Crystal & Space group & System & Method & Remark & Result & experimental value \\
\hline
FeRuSr2O6 & C2/m & -1% uniaxial deformation along [100] & HSE06 & - & length of lattice vector b 5.546 Å; c-axis lattice parameter 5.554 Å; density 5.944 g cm⁻³; average distance from each atom to its closest neighbor 2.061 Å; minimum distance from O to its nearest neighbors 1.929 Å; maximum distance from O to its first-shell neighbors 2.002 Å & - \\
ordered Cd1.5Zn0.5Ag & Cmmm & - & r²SCAN & doubtful & length of lattice vector b 13.02 Å; c-axis lattice parameter 7.943 Å; ⟨d⟩ from the Cd site to its 12 NNs 2.971 Å & - \\
C4H10Se & P1 & ε_biax = +1.5% in the (010) plane & r²SCAN+D3(BJ) & doubtful & length of lattice vector b 5.243 Å; c-axis lattice parameter 10.73 Å & - \\
C34H42N6NiS4 & P-1 & pressure: 2 GPa & r²SCAN+D3(BJ) & doubtful: two programs disagree under rVV10 & length of lattice vector b 8.087 Å; c-axis lattice parameter 15.83 Å & - \\
MoSnSe4 & C2/m & - & r²SCAN+rVV10 & doubtful: two programs disagree under rev-vdW-DF2 & length of lattice vector b 3.583 Å; c-axis lattice parameter 6.751 Å & - \\
CuF2 (copper(II) fluoride) & Cmce & - & r²SCAN+D3(BJ) & not the ground state; doubtful & length of lattice vector b 5.567 Å & - \\
C4H9Cl2F3O3PSeSb & P2_1/c & - & r²SCAN+D3(BJ) & doubtful: two programs disagree under rVV10 & length of lattice vector b 11.10 Å; conventional unit-cell parameter β 114.7 deg; ⟨d⟩ from the Se site to its 3 NNs 1.628 Å & - \\
Ir3CoLa2B4C2 & C222 & - & r²SCAN & doubtful & length of lattice vector b 10.45 Å & - \\
CuO2F & C222_1 & - & GGA-PBEsol & - & length of lattice vector b 6.320 Å; c-axis lattice parameter 4.595 Å; density 4.574 g cm⁻³; average distance from each atom to its closest neighbor 1.596 Å & - \\
C8H9NSe & P-1 & pressure: 1.5 GPa & r²SCAN+D3(BJ) & - & length of lattice vector b 7.923 Å; c-axis lattice parameter 7.968 Å; density 1.885 g cm⁻³; average distance from each atom to its closest neighbor 1.149 Å; minimum distance from C to its nearest neighbors 1.080 Å; maximum distance from C to its first-shell neighbors 1.495 Å & - \\
C4H7I2NS2 & Cc & +0.8% uniaxial deformation along [010] & r²SCAN & - & length of lattice vector b 6.037 Å; density 2.516 g cm⁻³; average distance from each atom to its closest neighbor 1.410 Å; minimum distance from N to its nearest neighbors 1.321 Å; maximum distance from N to its first-shell neighbors 1.463 Å & C4H7I2NS2 (Cc): a = 16.121, b = 5.95, c = 13.105 Å (293 K, X-ray diffraction, on the paper's own axes) \\
Au5Ni & C2/m & - & r²SCAN & - & length of lattice vector b 2.956 Å; c-axis lattice parameter 7.481 Å; density 17.58 g cm⁻³; average distance from each atom to its closest neighbor 2.704 Å; conventional unit-cell parameter β 112.6 deg & - \\
C14H22CuN4 & P-1 & pressure: 0.5 GPa & r²SCAN+D3(BJ) & - & length of lattice vector b 8.758 Å; c-axis lattice parameter 10.51 Å; density 1.610 g cm⁻³; average distance from each atom to its closest neighbor 1.136 Å; minimum distance from C to its nearest neighbors 1.080 Å; maximum distance from C to its first-shell neighbors 1.508 Å & C14H22CuN4 (P-1): a = 7.916, b = 8.889, c = 10.77 Å (single crystal, 173 K, single-crystal diffraction, on the paper's own axes) \\
C14H14B2N2O12Pt & P-1 & - & r²SCAN+D3(BJ) & - & length of lattice vector b 10.36 Å; c-axis lattice parameter 12.18 Å; density 2.361 g cm⁻³; average distance from each atom to its closest neighbor 1.151 Å; minimum distance from C to its nearest neighbors 1.079 Å; maximum distance from C to its first-shell neighbors 1.583 Å & - \\
ClF (chlorine monofluoride) & P2_1/c & - & r²SCAN+D3(BJ) & - & length of lattice vector b 3.776 Å; c-axis lattice parameter 6.378 Å; density 2.521 g cm⁻³; average distance from each atom to its closest neighbor 1.663 Å; conventional unit-cell parameter β 104.6 deg & - \\
C20H12N4S4 & C2/c & pressure: 1 GPa & r²SCAN+D3(BJ) & - & length of lattice vector b 8.486 Å; density 1.779 g cm⁻³; average distance from each atom to its closest neighbor 1.252 Å; minimum distance from S to its nearest neighbors 1.608 Å; maximum distance from S to its first-shell neighbors 1.735 Å; relative change in volume ΔV/V0 -6.581 % & C20H12N4S4 (C2/c): a = 11.796, b = 8.562, c = 18.814 Å (single crystal, 293 K, single-crystal X-ray diffraction, on the paper's own axes) \\